How well do first-principles methods describe tetragonal LaOBiS2?

### Lattice constant c
| source | value | notes |
|---|---|---|
| measured | 13.861 Å | tetragonal layered, CeOBiS2 type, 300 K, synchrotron powder XRD |
| r2SCAN+D3(BJ) | 13.97 Å | calculated |
| PBE+D3(BJ) | 13.9 Å | calculated |

### Band gap
| source | value | notes |
|---|---|---|
| measured | 1.0 eV | optical gap, from a Tauc plot that assumes a direct transition, at an unstated temperature, by diffuse reflectance, on a powder |
| MN15 | 3.06 eV | calculated |
| GGA-PBE | 0.81 eV | calculated |
| vdW-DF-cx | 0.69 eV | calculated |
| r²SCAN | 1.07 eV | calculated |
| mBEEF | 1.00 eV | calculated |
| HSE | 1.24 eV | calculated |
| r2SCAN+rVV10 | 1.02 eV | calculated |
| LDA | 0.77 eV | calculated |
| rev-vdW-DF2 | 0.82 eV | calculated |
| vdW-DF2 | 0.85 eV | calculated |
| PBE+D3(BJ)-ATM | 0.89 eV | calculated |
| GW (G₀W₀@r2SCAN) | 1.37 eV | calculated |
| HSE03 | 1.18 eV | calculated |
| PBE+D3(BJ) | 0.88 eV | calculated |

### Lattice constant a
| source | value | notes |
|---|---|---|
| measured | 4.065 Å | tetragonal layered, CeOBiS2 type, 300 K, synchrotron powder XRD |
| r2SCAN+D3(BJ) | 4.027 Å | calculated |
| PBE+D3(BJ) | 4.019 Å | calculated |